Computed values

We ran PBEsol+D3(BJ) on zinc blende gallium bismuthide and found that its bulk modulus is 47 GPa.

We ran SevenNet-l3i5 (machine-learned potential) on Fe3Sb (Pm-3m, cubic) and found that its shear modulus (Hill average) is 37.21 GPa, its Young's modulus (Hill average) is 102.1 GPa, its elastic constant C11 is 186.8 GPa, its elastic constant C12 is 106.7 GPa, its elastic constant C44 is 35.43 GPa and its Poisson's ratio (Hill average) is 0.372.

When gallium nitride (Fmm2, orthorhombic) is calculated with rev-vdW-DF2, the volume is 13.8 Å³/atom. In the lab, GaN (P63mc) shows a volume of 11.52 Å³/atom (diffraction).

We ran PET-MAD-S 1.6 (machine-learned potential) on SnSi6C7 (R3m, rhombohedral) (remark: without LO-TO splitting) and found that its highest zone-center phonon frequency is 929 cm-1.

When In4TeSe2S (Fmm2, orthorhombic) ((001) biaxial strain, ε = -1.5%) is calculated with LDA, the computed band gap is 0.00 eV.

When Ga2Al3P5 (I-4m2) (at 6 GPa) is calculated with PBE, the computed band gap is 1.46 eV.

When RuNiAl2 (P4/mmm, tetragonal) (uniaxial strain ∥ [100]: -1%) is calculated with revPBE, the computed band gap is 0.00 eV.

When InAl3N4 (P3m1, trigonal) is calculated with GW (G0W0 from PBE), the computed smallest direct gap is 2.590 eV.

When GeSi2 (P3m1, trigonal) is calculated with PW91 (remark: without LO-TO splitting), the highest zone-center phonon frequency is 476 cm-1.

We ran LDA on Nb2W2Se7Te (Cm, monoclinic) (remark: doubtful) and found that its density of states within about 0.4 eV of the Fermi level is 0.471 states/eV per atom.

When VMoSe4 (P21/m, monoclinic) is calculated with PBE+D3(BJ), the density of states within about 0.4 eV of the Fermi level is 0.450 states/eV per atom, the spin polarisation near the Fermi level is 5.64 % and the largest spin moment on one atom is 0.600 μB.

When GaB2As3 (Imm2, orthorhombic) (+1% equibiaxial strain in (001), other strain components zero) is calculated with PW91, the hole mass (harmonic mean over directions) is 0.195 m_e.

When V5NbC3N3 (P3m1, trigonal) is calculated with PBE, the formation energy is -0.75 eV/atom.

When Cs2Mg3N2S (P6/mmm, hexagonal) is calculated with LDA (remark: doubtful: the gap is so narrow that the bands may be inverted), the hole mass (harmonic mean over directions) is 0.329 m_e.

We ran rev-vdW-DF2 on TaSi3C2Ge2 (P3m1, trigonal) (external pressure of 6 GPa) and found that its density of states within about 0.2 eV of the Fermi level is 0.441 states/eV per atom.

We ran PBE+D3(BJ) on RbIF2 (R-3m, rhombohedral) and found that its computed smallest direct gap is 2.545 eV.

We ran PBEsol on BaZnF2Cl2 (R-3m, rhombohedral) and found that its volume is 23.0 Å³/atom.

We ran PBE+SOC on NaAgTe (P4/nmm, tetragonal) (remark: without LO-TO splitting) and found that its highest zone-center phonon frequency is 135 cm-1.

When Cu3TaAs2I2 (Cc, monoclinic) is calculated with PBE (remark: doubtful: it includes the strain energy of another functional's geometry), the formation energy is -0.07 eV/atom.

When Sn2ZrTiO6 (Pmm2, orthorhombic) is calculated with LDA (remark: doubtful), the mean electron effective mass is 1.03 m_e.

We ran MACE-MPA-0+D3(BJ) (machine-learned potential) on HfSSe (P-3m1) (P-3m1 order with 38% unlike pairs) and found that its energy relative to the P3m1 order with 25% unlike pairs is -8.134 meV/atom.

We ran PBEsol on Mg2CdZn2Se5 (R3m) and found that its formation energy is -0.84 eV/atom.

We ran RPBE on Pb2MnHgO4 (P4/mmm, tetragonal) (external pressure of 5 GPa) and found that its largest spin moment on one atom is 2.474 μB.

When a 2D form of molybdenum ditelluride (uniaxial ΔL/L_0 = +4.5% along the in-plane direction orthogonal to a shortest lattice vector) is calculated with LDA, the electron affinity is 4.14 eV.

We ran PBE on Pb5Ge2Si5 (Pmm2, orthorhombic) (in the Sn5Ge2Si5 lattice) and found that its density of states within about 0.4 eV of the Fermi level is 0.159 states/eV per atom.

When In2ScAlO6 (P-6m2, hexagonal) is calculated with SevenNet-0 (machine-learned potential), the volume is 12.3 Å³/atom.

We ran PBE on K2ClBr (R-3m) (+3% uniaxial strain along [11-20]) and found that its lowest optical phonon at the zone centre (negative if imaginary) is 77.49 cm⁻¹.

When Sr2RuSnO6 (I4/m) (at 2.5 GPa) is calculated with PBE, the density of states within about 0.2 eV of the Fermi level is 0.487 states/eV per atom, the spin polarisation near the Fermi level is -99.88 % and the largest spin moment on one atom is 1.321 μB.

When Ge4SSe3 (Pm, monoclinic) (uniaxial strain ∥ [100]: +1.2%) is calculated with LDA, the volume is 20.9 Å³/atom.

We ran HSE06@PBE on Ba2HfZrO6 (P4/mmm) (-0.8% biaxial strain in the (110) plane) and found that its computed band gap is 5.16 eV.

We ran GLLB-SC on Mg2Cd4Se3Te3 (P3m1, trigonal) and found that its hole mass (harmonic mean over directions) is 0.344 m_e.

When CuCoS2 (R-3m, rhombohedral) is calculated with MACE-MPA-0 (machine-learned potential), the elastic constant C44 is 22.50 GPa, the highest zone-centre vibration of the computed cell is 379.0 cm⁻¹, the Poisson's ratio (Hill average) is 0.316, the longitudinal speed of sound in a polycrystal is 5.110 km/s, the transverse speed of sound in a polycrystal is 2.652 km/s and the elastic Debye temperature is 350.6 K.